Calculated properties

Q: What does r²SCAN+rVV10 give for NaLi₂Sb (Fm3̄m)?
A: The minimum anti-site pair energy is 0.45 eV.

Q: What does r2SCAN give for Ca₃SnTe₄ (R3̄m)?
A: The net magnetic moment μ is 0.0 μB/atom.

Q: What does HSE06 give for LiBiO3 (Pccn)?
A: The calculated Eg^dir is 1.60 eV.
In experiments on it, the optical gap is 1.7 eV (diffuse reflectance).

Q: What does r2SCAN give for BaBe2(BO3)2 (Fddd)?
A: The cell volume per atom is 11 Å³/atom.
In the lab, BaBe2(BO3)2 (Fddd) shows a volume of 10.89 Å³/atom (diffraction).